DFT results

compound, space group, functional, mean atomic volume [Å³/atom], experiment
rhombohedral Na3Tl3CoO8, No. 166, r2SCAN, 13.4, -
monoclinic C18H10Br2Cl4N2, No. 14, r2SCAN+rVV10, 12.6, -
Ba2Sr5Mg, Pbam, r2SCAN, 54.5, -
LaAuSi, Immm, r2SCAN, 23.3, -
Ca2Rh5AgSi2, P4/mbm, r2SCAN, 16.4, -
Laves phase CsBi2, -, r2SCAN+rVV10, 37.9, -
cubic TiFe4Pd, No. 216, r2SCAN, 13.2, -
orthorhombic CrB (chromium monoboride), No. 62, r2SCAN, 8.4, CrB (Cmcm): volume 8.55 Å³/atom (diffraction)